When MoSi6W2 (space group C222, orthorhombic) ((100) biaxial strain, ε = -2.4%) is calculated with PBEsol, the lattice constant a is 4.631 Å, the lattice constant b is 7.740 Å, the lattice constant c is 6.432 Å, the density is 9.106 g/cm³, the mean distance to the nearest neighbour is 2.506 Å and the shortest distance from Si to its first shell of neighbours is 2.500 Å. We ran r²SCAN+D3(BJ) on 1T-titanium diselenide ((0001) biaxial strain, ε = -2%) and found that its lattice constant a is 3.464 Å, its lattice constant c is 6.111 Å, its density is 5.381 g/cm³, its mean distance to the nearest neighbour is 2.531 Å, its shortest distance from Ti to its first shell of neighbours is 2.531 Å and its longest distance from Ti to its first shell of neighbours is 2.531 Å. When unstrained TiSe2 (CdI2 type, P-3m1) is measured, a = 3.535 Å. When unstrained TiSe2 (hexagonal, P-3m1) is measured, the density is 5.26 g/cm³. When RuCo2PtAl4 (space group Cmmm) (-1% biaxial strain in the (001) plane) is calculated with PBEsol, the lattice constant a is 5.724 Å, the lattice constant b is 11.39 Å, the lattice constant c is 3.029 Å, the density is 8.776 g/cm³, the mean distance to the nearest neighbour is 2.502 Å and the shortest distance from Ru to its first shell of neighbours is 2.542 Å. We ran r²SCAN+D3(BJ) on Pt2TeSe3 (space group P2/m) (+2% biaxial strain in the (001) plane) and found that its lattice constant a is 6.735 Å, its lattice constant b is 3.891 Å, its lattice constant c is 10.00 Å, its density is 9.565 g/cm³, its mean distance to the nearest neighbour is 2.562 Å and its shortest distance from Pt to its first shell of neighbours is 2.524 Å. We ran PBEsol on Ga4In3P7 (space group R3m, rhombohedral) ((0001) biaxial strain, ε = -4.5%) and found that its lattice constant a is 3.796 Å, its lattice constant c is 70.18 Å, its density is 4.778 g/cm³, its mean distance to the nearest neighbour is 2.366 Å, its shortest distance from P to its first shell of neighbours is 2.330 Å and its longest distance from P to its first shell of neighbours is 2.524 Å. When GeS2Se2Sn (space group Pm, monoclinic) (+1.6% uniaxial strain parallel to [001]) is calculated with PBE+D3(BJ), the lattice constant a is 5.830 Å, the lattice constant b is 3.622 Å, the lattice constant c is 6.410 Å, the density is 5.072 g/cm³, the mean distance to the nearest neighbour is 2.537 Å and the shortest distance from Se to its first shell of neighbours is 2.564 Å. When AlAs3In3P (space group R3m, rhombohedral) ((0001) biaxial strain, ε = +0.75%) is calculated with LDA, the lattice constant a is 4.194 Å, the lattice constant c is 40.60 Å, the density is 5.052 g/cm³, the mean distance to the nearest neighbour is 2.522 Å, the shortest distance from P to its first shell of neighbours is 2.524 Å and the longest distance from P to its first shell of neighbours is 2.551 Å. We ran PBEsol on HfLi2MoO6 (space group R3, rhombohedral) (-0.5% uniaxial strain parallel to [0001]) and found that its lattice constant a is 5.155 Å, its lattice constant c is 13.70 Å, its density is 6.074 g/cm³, its mean distance to the nearest neighbour is 1.941 Å, its shortest distance from O to its first shell of neighbours is 1.843 Å and its longest distance from O to its first shell of neighbours is 2.173 Å. When germanium diselenide (space group Fdd2, orthorhombic) ((001) biaxial strain, ε = +0.75%) is calculated with PBE, the lattice constant a is 11.85 Å, the lattice constant b is 24.33 Å, the lattice constant c is 8.463 Å, the density is 3.768 g/cm³, the mean distance to the nearest neighbour is 2.398 Å and the shortest distance from Ge to its first shell of neighbours is 2.396 Å. When unstrained GeSe2 (layered, α-GeS2 type, P21/c) is measured, the density is 4.39 g/cm³. When CaF2-type cobalt disilicide is calculated with PBE, the lattice constant a is 5.359 Å, the density is 4.967 g/cm³, the mean distance to the nearest neighbour is 2.321 Å, the shortest distance from Si to its first shell of neighbours is 2.321 Å and the longest distance from Si to its first shell of neighbours is 2.321 Å. Measurements on it find a = 5.36 Å (fluorite, 298 K) and a density of 4.94 g/cm³ (cubic, theoretical density). We ran r²SCAN+D3(BJ) on Bi2SeTe2 (space group Cm, monoclinic) and found that its lattice constant a is 15.53 Å, its lattice constant b is 4.230 Å, its lattice constant c is 9.975 Å, its density is 7.647 g/cm³, its mean distance to the nearest neighbour is 2.888 Å and its β of the conventional cell is 94.49 °. In the lab, Bi2SeTe2 (kawazulite, R-3m) shows a density of 8.08 g/cm³ (calculated from X-ray cell). When MoRe3S4Te4 (space group R3m, rhombohedral) ((0001) biaxial strain, ε = +1.5%) is calculated with PBE, the lattice constant a is 7.278 Å, the lattice constant c is 17.69 Å, the density is 7.936 g/cm³, the mean distance to the nearest neighbour is 2.515 Å, the shortest distance from S to its first shell of neighbours is 2.349 Å and the longest distance from S to its first shell of neighbours is 2.357 Å. We ran PBE+D3(BJ) on VBrCl (space group Cm) (-0.5% uniaxial strain along [100]) and found that its lattice constant a is 6.016 Å, its lattice constant b is 3.678 Å, its lattice constant c is 6.018 Å, its density is 4.149 g/cm³, its mean distance to the nearest neighbour is 2.507 Å and its shortest distance from Br to its first shell of neighbours is 2.579 Å. When Al2NbNi9 (space group P4/mmm, tetragonal) is calculated with PBE, the lattice constant a is 3.613 Å and the lattice constant c is 10.68 Å. When C5TaTi4 (space group R-3m, rhombohedral) ((0001) biaxial strain, ε = +0.75%) is calculated with PBEsol, the lattice constant a is 3.089 Å, the lattice constant c is 37.21 Å, the density is 7.007 g/cm³, the mean distance to the nearest neighbour is 2.165 Å, the shortest distance from C to its first shell of neighbours is 2.150 Å and the longest distance from C to its first shell of neighbours is 2.194 Å. We ran PBEsol on AlCo2Ta (space group P4/mmm, tetragonal) (NM calculation) and found that its lattice constant a is 4.207 Å, its lattice constant c is 2.867 Å, its density is 10.66 g/cm³ and its mean distance to the nearest neighbour is 2.545 Å. We ran PBEsol on CaZn2P2 (space group P-3m1) (+2% biaxial strain in the (0001) plane) and found that its lattice constant a is 4.066 Å, its lattice constant c is 6.657 Å, its density is 4.055 g/cm³, its mean distance to the nearest neighbour is 2.541 Å, its shortest distance from Ca to its first shell of neighbours is 2.922 Å and its longest distance from Ca to its first shell of neighbours is 2.922 Å. Measurements on unstrained CaZn2P2 (P-3m1) find a = 4.038, c = 6.836 Å (diffraction). When 2H-silicon carbide (space group P63mc, hexagonal) ((0001) biaxial strain, ε = -0.5%) is calculated with PBE, the lattice constant a is 3.076 Å, the lattice constant c is 5.079 Å, the density is 3.199 g/cm³, the mean distance to the nearest neighbour is 1.886 Å, the shortest distance from C to its first shell of neighbours is 1.886 Å and the longest distance from C to its first shell of neighbours is 1.906 Å. Measurements on unstrained SiC (2H wurtzite, P63mc) find a = 3.079, c = 5.053 Å (single crystal, X-ray diffraction) and a density of 3.2 g/cm³ (single crystal, X-ray density, X-ray diffraction). We ran r2SCAN on HfNbTi2O8 (space group Pmmm) (-1.2% biaxial strain in the (001) plane) and found that its lattice constant a is 3.026 Å, its lattice constant b is 6.540 Å, its lattice constant c is 6.749 Å, its density is 6.155 g/cm³, its mean distance to the nearest neighbour is 1.983 Å and its shortest distance from O to its first shell of neighbours is 1.934 Å. We ran PBEsol on cesium bismuthide (space group Fm-3m, cubic) (under 2 GPa pressure) and found that its lattice constant a is 8.781 Å, its density is 5.961 g/cm³, its mean distance to the nearest neighbour is 3.802 Å and its mean distance from the Bi site to its 8 nearest neighbours is 3.802 Å. In experiments on Cs3Bi (phase not stated) at ambient pressure, the density is 5 g/cm³ (X-ray density). When Pb2BiNbO6 (space group Pmm2) is calculated with rVV10, the lattice constant a is 3.983 Å, the lattice constant b is 8.018 Å, the lattice constant c is 5.438 Å, the density is 7.767 g/cm³ and the mean distance to the nearest neighbour is 2.105 Å. When ordered Sn0.75Si0.25 (space group P-4m2, tetragonal) (+1.6% uniaxial strain parallel to [110]) is calculated with r2SCAN, the lattice constant a is 4.462 Å, the lattice constant c is 6.286 Å, the density is 5.098 g/cm³, the mean distance to the nearest neighbour is 2.694 Å, the shortest distance from Si to its first shell of neighbours is 2.656 Å and the longest distance from Si to its first shell of neighbours is 2.656 Å. We ran PBEsol on aluminum antimonide (space group Cmcm, orthorhombic) (+1.5% uniaxial strain parallel to [010]) and found that its lattice constant a is 5.595 Å, its lattice constant b is 6.408 Å, its lattice constant c is 5.160 Å, its density is 5.341 g/cm³, its mean distance to the nearest neighbour is 2.807 Å and its shortest distance from Sb to its first shell of neighbours is 2.807 Å. In experiments on unstrained AlSb (zinc blende, F-43m), the density is 4.2775 g/cm³ (300 K, X-ray density). When ordered WS1.5Te0.5 (space group Pmc21, orthorhombic) is calculated with PBE+D3(BJ), the lattice constant a is 3.239 Å, the lattice constant b is 5.569 Å, the lattice constant c is 12.80 Å, the density is 8.506 g/cm³, the mean distance to the nearest neighbour is 2.458 Å and the shortest distance from S to its first shell of neighbours is 2.401 Å.